{"compound": "In2GaAlSe6", "space_group": "R3", "method": "PBE+D4+SOC", "average volume per atom [Å3/atom]": 23.2}
{"compound": "Sc3AlN4", "space_group": "Pm-3m, no. 221", "method": "PET-MAD-S 1.6 (machine-learned potential)", "average volume per atom [Å3/atom]": 10.7}
{"compound": "rock-salt LaAs", "space_group": "Fm-3m", "method": "PBEsol", "average volume per atom [Å3/atom]": 28.5, "measured": "volume = 29.09 Å³/atom (diffraction)"}
{"compound": "MgZnSiO4", "space_group": "C2/m, no. 12", "method": "rigid-ion Morse (force field)", "average volume per atom [Å3/atom]": 10.6}
{"compound": "HfZrNb4C2N4", "space_group": "C2/m, no. 12", "method": "r2SCAN", "average volume per atom [Å3/atom]": 11.4}
{"compound": "CoB", "space_group": "Pnma, no. 62", "method": "PBEsol", "average volume per atom [Å3/atom]": 7.6, "measured": "volume = 7.86 Å³/atom (diffraction)"}
{"compound": "γ-CuI", "space_group": "F-43m", "method": "PBEsol", "average volume per atom [Å3/atom]": 26.2, "measured": "volume = 29.08 Å³/atom (diffraction)"}
{"compound": "LaY3Al4O12", "space_group": "Im-3m, no. 229", "method": "MACE-MPA-0+D3(BJ) (machine-learned potential)", "average volume per atom [Å3/atom]": 10.2}
{"compound": "K4Na4Si3GeAs8", "space_group": "C2, no. 5", "method": "PET-OMAD-S (machine-learned potential)", "average volume per atom [Å3/atom]": 27.0}
{"compound": "Cs4F2ICl", "space_group": "P4/m", "method": "PBEsol", "average volume per atom [Å3/atom]": 34.9}
{"compound": "NaScF4", "space_group": "R-3m, no. 166", "method": "PBE", "average volume per atom [Å3/atom]": 12.7, "measured": "NaScF4 (P31): volume = 12.50 Å³/atom (293 K, diffraction)"}
{"compound": "cubic vacancy-ordered double perovskite Rb2SnI6", "method": "revTPSS", "average volume per atom [Å3/atom]": 45.0, "measured": "volume = 43.36 Å³/atom (diffraction)"}